TASK predicts that r-boron nitride (R3m) (P = 4.5 GPa) has a theoretical lowest direct band-gap energy E_dir of 6.377 eV. Experimentally, BN (hexagonal (h-BN), P63/mmc) has a smallest direct gap of 6.45 eV (film, doped, 300 K, photocurrent excitation spectroscopy).
DFT (PBEsol) predicts that AuZn2Al6 (P-62m) has an intrinsic resistivity at 300 K of 11 μΩ·cm.
PET-OMAD-S (machine-learned potential) predicts that polar orthorhombic hafnium oxide (Pca2_1) (+2% equibiaxial strain in (100)) has a mean κ_lat (T = 300 K) of 7.989 W/m·K and an average κL at 300 K (isotopically pure) of 8.006 W/m·K. In experiments on unstrained HfO2 (monoclinic, P21/c), the thermal conductivity is 1.67 W/(m K) (311 K).
DFT (PBEsol) gives ordered Cd0.5Mg0.5S0.5Se0.5 (P-4m2) a cell volume per atom of 25 Å^3/atom.